ordered Sn0.25Ge0.75C [No. 6], Al_{Ge} defect (site 1 of 3), 1 of 12 replaced; DFT-PBEsol (remark: doubtful: it includes the strain energy of another functional's geometry); substitution energy: -0.82 eV
FeLaSi (100) surface [No. 129], film thickness 6.1 Å; vdW-DF-C09; work function: 2.40 eV; vs measured: FeLaSi (P4/nmm): work function 3.2 eV (powder)